DFT results

* Ge2SSe in R-3m: PET-OMat-S (machine-learned potential) cell volume per atom 21.4 Å³ per atom
* orthorhombic LiH2N in Pccn, no. 56: PBE+D3(BJ) cell volume per atom 7.1 Å³ per atom [measured: LiH2N (I-4): volume = 8.13 Å³/atom (diffraction)]